Computed values

* face-centered cubic Au, (001) face, 12.5 Å thick film: LDA (remark: doubtful: it includes the strain energy of another functional's geometry) E_surf 1.4 J/m2; vs measured: Au (Fm-3m): mean surface energy = 1.41 J/m² (near melting point)
* Zr3NbC4 (R-3m), (11-20) face, 4.9 Å thick film: r2SCAN DOS near EF (about ±0.2 eV) 0.382 states/eV per atom
* TiW3 (Cmmm), (010) face, 4.5 Å thick film: EAM (force field) E_surf 2.2 J/m2
* ordered NbWS0.5Se3.5 (P3m1): PBE DOS near EF (about ±0.4 eV) 0.388 states/eV per atom
* Zr2Rh (I4/mcm), neutral point defect Zr_Rh, 24-atom supercell, Rh-rich conditions: LDA (remark: doubtful: it includes the strain energy of another functional's geometry) formation enthalpy 3.3 eV
* trigonal Se (P3221), neutral Se vacancy, 27-atom cell, from the pure elements: r2SCAN+D3(BJ) formation enthalpy 1.4 eV
* LuScSi2O7 (C2), Ca substituting for Sc, 1 in 4: RPBE (remark: doubtful: it includes the strain energy of another functional's geometry) energy of substitution 3.4 eV
* ordered Zr0.5Ti0.5Si (Pmn21), (100) face, 5.6 Å thick film: rev-vdW-DF2 calculated bandgap energy 0.0 eV
* YSc2InN4 (I-4m2): PET-OMAD-S (machine-learned potential) V/N 12 Å³ per atom
* ordered Na0.25Li0.75VO3 (C2): SCAN (remark: doubtful: it includes the strain energy of another functional's geometry) formation energy from the elements -2.6 eV per atom
* ordered Hf0.5Ti0.5VO4 (C222): AM05 (remark: doubtful: it includes the strain energy of another functional's geometry) alloy formation enthalpy from the I-4m2 parent compounds TiVO4 and HfVO4 -0.067 meV/atom
* GeSiN2O (P21), (100) face, 4.8 Å thick film: PBEsol calculated bandgap energy 2.7 eV
* ordered Sn0.4Si0.6 (C2/m), point defect Al_Sn (next to 1 Si and 3 Sn), substitution level 1/12: PET-MAD-S 1.6 (machine-learned potential) energy of substitution -0.2 eV
* ordered Sc0.5Ga0.5N (R-3m), neutral point defect V_Ga, 28-atom supercell: HSE06 (remark: doubtful) net magnetic moment of the simulation cell (spin only) 3 μB
* W2MoSi6 (Fmmm), Ga substituting for Si (next to 1 Mo, 5 Si and 4 W), 1 in 18: PBE (remark: doubtful: it includes the strain energy of another functional's geometry) energy of substitution 0.6 eV
* ordered GaTe0.25Se0.5S0.25 (P3m1), neutral point defect V_Se (site 1 of 2), 32-atom supercell: PBE+D3(BJ) average nearest-neighbor outward relaxation at the defect site -0.178 angstrom, largest atomic shift in the host crystal 0.182 angstrom
* FePtGa2 (P4/mmm), (110) face, 10.5 Å thick film: PBEsol (remark: doubtful) workfunction 5.0 eV
* Sn2Si2Ge3C (Cm): r2SCAN DOS near EF (about ±0.2 eV) 0.153 states/eV per atom
* SnPtS2Se2 (P2/m), free-standing 2D crystal, 3 monolayers: MACE-MPA-0+D3(BJ) (machine-learned potential) energy of cleavage 0.5 J/m2
* Cd4Se3S (P-43m): PBEsol bulk modulus B0 54 GPa
* ordered Ba0.5Sr0.5Si2 (C2221): PBEsol formation energy from the elements -0.4 eV per atom
* GeSi2N4 (I-42d), point defect B_Si, substitution level 1/8: PBE (remark: doubtful: it includes the strain energy of another functional's geometry) energy of substitution 2.1 eV
* AlB2-type ZrB2 (P6/mmm), point defect O_B, substitution level 1/16: r2SCAN cell length a 3.234 angstrom, cell length c 3.497 angstrom, average nearest-neighbor distance at the 3-coordinate dopant site 2.034 angstrom, relative change in mean atomic volume 1.879 %
* Ba2AlTaO6 (Fm-3m), neutral point defect V_Ba, vs. pure elements, 40 atoms/cell: PBEsol (remark: doubtful) formation enthalpy 8.9 eV
* Sr2HfSnO6 (I4/m), (100) face, 5.8 Å thick film: PBE mean distance to the closest neighbouring atom 2.102 angstrom, slab thickness between the outermost nuclei 4.948 angstrom, minimum distance between any two atoms 1.933 angstrom
* MgZn5O6 (P3m1), neutral point defect Cu_i, 36-atom supercell: PBEsol largest atomic shift in the host crystal 1.030 angstrom
* Hg3S2Se (Cm), (010) face, 6.3 Å thick film: PBEsol mean distance to the closest neighbouring atom 2.512 angstrom, slab thickness between the outermost nuclei 4.676 angstrom, minimum distance between any two atoms 2.466 angstrom
* TiAlC2 (R-3m), neutral point defect Ti_Al, vs. pure elements, 28 atoms/cell: PBE formation enthalpy -2.5 eV
* LaNbO4 (I41/a): MACE-MPA-0 (machine-learned potential) V/N 15 Å³ per atom; vs measured: LaNbO4 (C2/c): volume = 13.95 Å³/atom (diffraction)
* Mg3P2 (P-3m1), (11-20) face, 6.2 Å thick film: PBEsol E_surf 1.0 J/m2
* Cd2PI (R3m), (11-20) face, 8.7 Å thick film: PBE (remark: doubtful: it includes the strain energy of another functional's geometry) E_surf 0.2 J/m2
* NiCuZn2 (Pmmm), (110) face, 10.4 Å thick film: PBEsol DOS near EF (about ±0.2 eV) 0.435 states/eV per atom